Simulation summary

Compound & Space group & System & Method & Calculated band gap [eV] & measured \\
\hline
InTe & P6$_3$/mmc & - & r²SCAN+D4 & 0.50 & InTe (P63/mmc): band gap 2.1 eV (film, 1 layer, scanning tunnelling spectroscopy) \\
In$_2$GaAlO$_6$ & R3 & - & HSE & 3.52 & - \\
cubic GeTiO$_3$ & - & - & r²SCAN & 2.39 & - \\
orthorhombic perovskite BaTiO$_3$ & - & -0.8% biaxial strain in the (001) plane & GGA-PBEsol & 2.07 & unstrained BaTiO3 (P4mm): band gap 3.3 eV \\
K$_5$CuSe$_3$ & P-62m & - & GGA-PBEsol & 0.63 & - \\
In2O3 & Pbcn & +6.75% shear strain between [010] and [100] & GGA-PBEsol & 0.63 & unstrained In2O3 (cubic, Ia-3): band gap 2.8 eV (direct) \\
CaMg$_2$PBi & P3m1 & - & HSE06@PBE & 1.26 & - \\
GeSi$_2$N$_4$ & R3m & - & HSE06@PBE & 3.96 & - \\
HfTi$_3$O$_8$ & Immm & +3.6% biaxial strain in the (001) plane & GGA-PBE & 1.74 & - \\
LaMnO$_3$ & R-3c & no spin & r²SCAN & 0.00 & LaMnO3 (orthorhombic perovskite, Pnma): band gap 1.3 eV \\
NiAs-type FeTe & - & - & SCAN & 0.00 & - \\
Zr3Ge3N8 & R3 & - & GGA-PBEsol & 1.13 & - \\